DFT results

At the PBE level, ZnZr2 (I4/mmm) shows a cell length a of 3.297 angstrom, a unit-cell edge length c of 11.34 angstrom, a mass per unit volume of 6.678 g/cm3, an average nearest-neighbour interatomic distance of 2.931 angstrom and a minimum distance between any two atoms of 2.931 angstrom. In the lab, it shows a = 3.3, c = 11.26 Å (MoSi2 type).
At the PBE level, Sc substituting for Ti in FeB-type TiSi (Pnma) (25% Sc) shows a cell length a of 6.751 angstrom, a lattice parameter b of 3.643 angstrom, a unit-cell edge length c of 5.095 angstrom, a ⟨d⟩ from the doped site to its 7 NNs of 2.715 angstrom and a relative change in mean atomic volume of 5.030 %.
At the PBE+D3(BJ) level, HfTiSe2Te2 (P2/m) shows a cell length a of 6.335 angstrom, a lattice parameter b of 3.657 angstrom and a unit-cell edge length c of 6.427 angstrom.
At the PBE level, the Ge_{P} defect in boron phosphide (R-3m) (6.25% Ge doping) shows a cell length a of 3.228 angstrom, a unit-cell edge length c of 15.90 angstrom, a ⟨d⟩ from the doped site to its 4 NNs of 2.119 angstrom and a relative change in mean atomic volume of 1.235 %.
At the PBEsol level, the C_{N} defect (next to 6 Mo) in ordered W0.25Mo0.75N (P-3m1) (1 of 16 replaced) shows a cell length a of 2.836 angstrom, a unit-cell edge length c of 11.36 angstrom, a ⟨d⟩ from the doped site to its 6 NNs of 2.151 angstrom and a relative change in mean atomic volume of 0.211 %.
At the PBEsol level, InGaAlSb3 (Cm) shows a cell length a of 7.669 angstrom, a lattice parameter b of 13.29 angstrom, a unit-cell edge length c of 7.673 angstrom, a mass per unit volume of 5.191 g/cm3, an average nearest-neighbour interatomic distance of 2.680 angstrom and a conventional-cell β of 109.3 degrees.
According to r2SCAN, CaCo2As2 (I4/mmm) has a cell length a of 4.007 angstrom and a unit-cell edge length c of 10.11 angstrom. Experiment gives CaCo2As2 (I4/mmm) c = 10.273 Å (ThCr2Si2-type collapsed tetragonal, x-ray diffraction).
According to PBE, YIrC2 (Amm2) has a cell length a of 3.595 angstrom, a lattice parameter b of 4.632 angstrom, a unit-cell edge length c of 6.550 angstrom, a mass per unit volume of 9.291 g/cm3, an average nearest-neighbour interatomic distance of 1.877 angstrom and a minimum distance between any two atoms of 1.371 angstrom.
At the r2SCAN level, YScInN3 (Cm) shows a cell length a of 17.19 angstrom, a lattice parameter b of 3.328 angstrom and a unit-cell edge length c of 5.770 angstrom.
According to r2SCAN, the Zn_{In} defect (site 4 of 4) in ordered In0.8Ga0.2P (Cm) (1 of 12 replaced) has a cell length a of 7.084 angstrom, a lattice parameter b of 4.093 angstrom, a unit-cell edge length c of 16.85 angstrom, a ⟨d⟩ from the doped site to its 4 NNs of 2.382 angstrom and a relative change in mean atomic volume of -1.903 %.
According to r2SCAN, AuTeI (P21/c) has a cell length a of 7.662 angstrom, a lattice parameter b of 7.834 angstrom, a unit-cell edge length c of 7.294 angstrom, a mass per unit volume of 7.120 g/cm3, an average nearest-neighbour interatomic distance of 2.668 angstrom and a conventional-cell β of 105.8 degrees. In experiments on AuTeI (P21/c), a = 7.313, b = 7.624, c = 7.255 Å (crystal structure determination, on the paper's own axes).
According to PBEsol, orthorhombic calcium chloride (Pnnm) has a cell length a of 6.199 angstrom, a lattice parameter b of 6.418 angstrom and a unit-cell edge length c of 4.128 angstrom. Experimentally, it has a = 6.24, c = 4.2 Å (on the paper's own axes).
At the PBE level, CoAg (R-3m) shows a cell length a of 2.711 angstrom, a unit-cell edge length c of 13.72 angstrom, a mass per unit volume of 9.516 g/cm3, an average nearest-neighbour interatomic distance of 2.711 angstrom and a minimum distance between any two atoms of 2.711 angstrom.
At the PBEsol level, a vanadium substitutional on Ti in titanium dioxide (Imma) (1-in-10 doping, with +3% equibiaxial strain parallel to (100)) shows a cell length a of 3.657 angstrom, a lattice parameter b of 3.886 angstrom, a unit-cell edge length c of 9.839 angstrom, a ⟨d⟩ from the doped site to its 6 NNs of 1.941 angstrom and a relative change in mean atomic volume of -0.477 %.
According to PBEsol, the Sn_{Ga} defect (site 2 of 2) in ordered Ga0.5Al0.5N (P3m1) (1 of 8 replaced) has a cell length a of 3.173 angstrom, a unit-cell edge length c of 10.33 angstrom, a ⟨d⟩ from the doped site to its 4 NNs of 2.101 angstrom and a relative change in mean atomic volume of 2.946 %.
According to PBEsol, the Zn_{In} defect (site 2 of 2) in In2BAlN4 (I-4) (1 of 10 replaced) has a cell length a of 4.548 angstrom, a unit-cell edge length c of 8.484 angstrom, a ⟨d⟩ from the doped site to its 4 NNs of 2.106 angstrom and a relative change in mean atomic volume of -1.227 %.
At the PBE+D3(BJ) level, W2Mo2Se7Te (P3m1) shows a cell length a of 3.301 angstrom and a unit-cell edge length c of 25.74 angstrom.
According to PBEsol, Co3Ge2 (P-6m2) has a cell length a of 3.883 angstrom, a unit-cell edge length c of 4.803 angstrom, a mass per unit volume of 8.527 g/cm3, an average nearest-neighbour interatomic distance of 2.308 angstrom and a minimum distance between any two atoms of 2.242 angstrom.
At the PBEsol level, yttrium nickel borocarbide (I4/mmm) shows a cell length a of 3.507 angstrom, a unit-cell edge length c of 10.30 angstrom, a mass per unit volume of 6.290 g/cm3, an average nearest-neighbour interatomic distance of 1.847 angstrom and a minimum distance between any two atoms of 1.493 angstrom. Experimentally, it has a = 3.526 Å (298 K).
According to rev-vdW-DF2, MoSn2S6 (R-3) has a cell length a of 6.396 angstrom, a unit-cell edge length c of 16.47 angstrom, a mass per unit volume of 4.488 g/cm3 and an average interlayer spacing of 5.490 angstrom.
At the r2SCAN level, NiNbO4 (P2/c) shows a cell length a of 4.524 angstrom, a lattice parameter b of 5.434 angstrom, a unit-cell edge length c of 5.028 angstrom, a mass per unit volume of 5.809 g/cm3, an average nearest-neighbour interatomic distance of 1.888 angstrom and a conventional-cell β of 94.18 degrees.
At the PBE level, ordered Hf0.25Zr0.75Si2 (C222) shows a cell length a of 5.099 angstrom, a lattice parameter b of 8.967 angstrom and a unit-cell edge length c of 8.682 angstrom.
According to PBEsol, Pd substituting for Au in A15 Zr3Au (Pm-3n) (1 in 8) has a cell length a of 5.445 angstrom, a ⟨d⟩ from the doped site to its 12 NNs of 3.031 angstrom and a relative change in mean atomic volume of -0.204 %.
At the PBEsol level, the Fe_{V} defect in TaV4Mo (F-43m) (1 of 16 replaced) shows a cell length a of 6.967 angstrom, a ⟨d⟩ from the doped site to its 6 NNs of 2.423 angstrom and a relative change in mean atomic volume of -1.043 %.